First-principles data

CsPtH2 (Cmcm, orthorhombic), using the FrPtH2 cell parameters by HSEsol (remark: doubtful: the k-mesh, or the interpolation on it, may be too coarse) => electronic density of states near the Fermi level (within about 0.2 eV) 0.170 states/eV per atom
Sc2Zn4AlGa3 (C222, orthorhombic), using the Y2Zn4AlGa3 cell parameters by r2SCAN+SOC => electronic density of states near the Fermi level (within about 0.2 eV) 0.256 states/eV per atom
Mg3ZnO4 (P3m1), -1% uniaxial strain along [0001] by LMBJ => calculated lowest direct band-gap energy E_dir 4.095 eV
LiMg2AlO4 (I-42m) by r2SCAN+D3(BJ)-ATM => ε∞ (isotropic average) 2.745, directionally averaged long-wavelength refractive index 1.657, birefringence (ne − no) 0.014
BaGa2Po4 (I422, tetragonal) by PET-MAD-S 1.6 (machine-learned potential) => elastic stiffness c44 14.99 GPa, highest zone-center phonon frequency of the computed cell 206.8 cm^-1, Poisson's ratio (Hill) 0.267, polycrystalline longitudinal sound velocity 2.417 km/s, S-wave velocity of the polycrystalline material 1.363 km/s, Debye characteristic temperature from elastic data 134.2 K
InGaS2 (Pmn21) by GGA-PBEsol (remark: doubtful: it relaxed to a cell whose proportions differ from the given one's by over 8%) => S-wave velocity of the polycrystalline material 2.281 km/s, Debye characteristic temperature from elastic data 271.4 K
Pt2CuIn (I4/mmm, tetragonal) by r2SCAN+SOC => formation energy -0.4 eV/atom
CrCdGaF6 (P312) by r²SCAN => electron effective mass 1.58 mₑ
InAlAsP (P-4m2, tetragonal) by r²SCAN => calculated band gap 1.4 eV
K2ScO6Cl (Fm-3m, cubic) by HSE => formation energy -0.9 eV/atom
Mg2ZnSTe2 (Imm2, orthorhombic) by r²SCAN (remark: without LO-TO splitting) => maximum zone-center phonon frequency (no LO-TO splitting) 324 cm^-1
AlSiTe3 (C2/m), +0.5% biaxial strain in the (001) plane by r2SCAN+rVV10 => atomic volume 29 Å³ per atom
CdZn2Te3 (P3m1, trigonal) by HSE => calculated lowest direct band-gap energy E_dir 1.727 eV
CoCu5 (Cmmm, orthorhombic), using the PdCu5 cell parameters by AM05 => magnetization M 0.2 μB/atom
NaSnN (P6_3mc, hexagonal) by r2SCAN+rVV10 => atomic volume 17 Å³ per atom; vs experiment: volume 17.44 Å³/atom (220 K, diffraction)
LiBS2 (lithium metathioborate) (I-42d, tetragonal) by LAK => formation energy -1.0 eV/atom
NaZn2AlSe3S (Cm) by LDA (remark: doubtful) => harmonic average of the effective mass of holes over crystal directions 0.397 mₑ
Pt2TeSSe2 (C2/m, monoclinic) by LDA => electronic density of states near the Fermi level (within about 0.4 eV) 0.286 states/eV per atom
InMg5 (P4/mmm, tetragonal) by HSE => atomic volume 23 Å³ per atom
SiO2 (silica) (C222_1, orthorhombic), ε_[001] = +4.5%, uniaxial by r²SCAN (remark: doubtful: the cell's symmetry or starting geometry may have kept it from a lower structure) => ε∞ (isotropic average) 2.089; vs experiment: unstrained SiO2 (α-quartz, P3121): electronic permittivity 2.4
Heusler HfPd2Sn, +1.6% biaxial strain parallel to (001), zero out-of-plane strain by SevenNet-l3i5 (machine-learned potential) => lowest ω_opt(Γ) (< 0 if imaginary) 43.15 cm^-1
Zr5Al (Cmmm, orthorhombic) by r2SCAN-L => atomic volume 22 Å³ per atom
Mn2GaSi (P4/mmm, tetragonal), using the Mn2AlSi cell parameters by GGA-PBEsol (remark: without LO-TO splitting) => maximum zone-center phonon frequency (no LO-TO splitting) 331 cm^-1
TiAuAl (Immm, orthorhombic) by EAM (force field) => atomic volume 18 Å³ per atom
SrCaSn2Te3S (Pm, monoclinic) by r²SCAN => mean interatomic distance between tellurium and its 6 nearest neighbouring atoms 3.249 angstrom, mean interatomic distance between sulfur and its 6 nearest neighbouring atoms 3.133 angstrom
ZnAl2SnO6 (P-3m1, trigonal) by rev-vdW-DF2 => lowest ω_opt(Γ) (< 0 if imaginary) 53.76 cm^-1
B4P2AsSb (P-4m2), -1.5% uniaxial strain along [001] by HSE => calculated band gap 1.3 eV
CuC2N2Se2 (P-1) by rVV10 => magnetization M 0.1 μB/atom
NiAu2CuSn2 (Immm), +0.75% uniaxial strain along [001] by vdW-DF2 => atomic volume 21 Å³ per atom
CsTlTe (P3m1, trigonal) by AM05 (remark: doubtful: it includes the strain energy of another functional's geometry) => formation energy -0.6 eV/atom
Al4Si4As3P (Cm, monoclinic) by r²SCAN => static k value 11
AgCuSb (P4/nmm, tetragonal) by vdW-DF2 => electronic density of states near the Fermi level (within about 0.4 eV) 0.397 states/eV per atom